Formula	System	expt.	Theory	Result
scheelite-type yttrium orthovanadate	-	YVO4 (I41/amd): band gap 3.78 eV (optical absorption)	PBE0-1/3+SOC	calculated smallest direct gap 6.215 eV
L10 TaIr	+1.5% [100] uniaxial strain	unstrained TaIr (Pmma): volume 15.47 Å³/atom (diffraction)	DFT-LDA	atomic volume 15.4 A^3/atom